According to r2SCAN+rVV10, P12PrRu4 (Im-3, #204) (remark: 4f moments left out) has a magnetization M of 0.00 μ_B/atom. At the r2SCANh level, C15 Cr2Zr (Fd-3m, #227) shows a magnetization M of 0.04 μ_B/atom. At the r2SCAN+D3 level, CoSc2 (I4/mcm, #140) (remark: in its own antiferromagnetic order) shows a magnetization M of 0.00 μ_B/atom. According to BEEF-vdW, tolbachite (Cl2Cu) (C2/m, #12) (remark: in its own antiferromagnetic order) has a magnetization M of 0.00 μ_B/atom. At the DFT-PBE level, L21 Co2FeGa shows a magnetization M of 1.25 μ_B/atom. Measurements on it find a saturation moment per atom of 1.292 μB. According to vdW-DF2, B2 IrLu (Pm-3m, #221) has a magnetization M of 0.00 μ_B/atom. At the rev-vdW-DF2 level, Sc5Sn3 (P63/mcm, #193) shows a magnetization M of 0.00 μ_B/atom. According to rev-vdW-DF2, HoIr (Pm-3m, #221) (remark: 4f moments left out) has a magnetization M of 0.00 μ_B/atom. According to DFT-PBEsol, GdC2 (I4/mmm) (remark: in its own antiferromagnetic order) has a magnetization M of 0.00 μ_B/atom. According to DFT-r2SCAN, B2CeCo3 (P6/mmm, #191) has a magnetization M of 0.00 μ_B/atom. At the DFT-r2SCAN level, half-Heusler CoSnTi shows a magnetization M of 0.19 μ_B/atom. In the lab, it shows a saturation moment per atom of 0.119 μB (C1_b half-Heusler). According to revPBE, FeSi-type CrSi has a magnetization M of 0.28 μ_B/atom. At the HSEsol level, Al3H3Mn2O14Si3 (P21/m, #11) (remark: in its own antiferromagnetic order) shows a magnetization M of 0.00 μ_B/atom. According to revTPSS, Al2FeO4 (Fd-3m, #227) (remark: in its own antiferromagnetic order) has a magnetization M of 0.00 μ_B/atom. According to BLYP, CoO3Ti (R-3, #148) (remark: in its own antiferromagnetic order) has a magnetization M of 0.00 μ_B/atom. At the MS2 level, Be3Mn4Si3O12S (P-43n) (remark: in its own antiferromagnetic order) shows a magnetization M of 0.00 μ_B/atom.